Hf2ZrVN4 in Pmmm, #47 by PBEsol+SOC -> net magnetic moment μ 0.2 μB per atom
MoPd3 in I4/mmm, #139 by DFT-HSE06 -> elastic-constant Debye temperature TD 389.8 K
Ga3AlP2N2 in Cmm2, #35 by DFT-PBEsol -> average volume per atom 15 A^3/atom
FeO in Cmc21, on the lattice of MnO by DFT-PBEsol -> electronic DOS in a window of about ±0.4 eV centered on the Fermi energy 1.264 states/eV per atom, largest normal-mode wavenumber at the simulation cell's Brillouin-zone center 426.9 cm⁻¹, maximum site-projected spin moment 3.013 μB; vs measured: FeO (Fm-3m): ordered moment 4.03 μB (for Fe, for the composition Fe₀.₉₉O, at 8 K, by neutron diffraction, on a powder)
Cs2NaTaTe2Se2 in C2, #5 by DFT-r2SCAN -> average volume per atom 40 A^3/atom
NiCu3 in Pmmm by DFT (LDA) (remark: doubtful: it includes the strain energy of another functional's geometry) -> relative energy vs. the I4/mmm polymorph -0.59 meV per atom
Bi2O2Te in I4/mmm, +1.6% biaxial strain in the (110) plane, other dimensions held by LDA (VWN) -> theoretical electronic band gap 0.0 eV
HfZrTiS6 in Cm, #8 by HSE06+D3(BJ) (remark: doubtful: the cell and its end members may not have kept one structure) -> ΔH_mix relative to HfZr2S6 (C2/m) and HfTi2S6 (C2/m) 9.935 meV per atom
K2MgGeSe4 in I-42m, #121, biaxially strained by +3.6% in the (110) plane by DFT-HSE06 -> theoretical electronic band gap 2.8 eV
MgHgTe2 in I-42d, #122, under an applied pressure of 3 GPa by r2SCAN+SOC -> theoretical minimum direct band gap 1.253 eV
LuScO2 in R-3m, #166 by r2SCAN50 -> average volume per atom 16 A^3/atom
TaW2MoP4 in C2, #5 by optB88-vdW -> electronic DOS in a window of about ±0.2 eV centered on the Fermi energy 0.516 states/eV per atom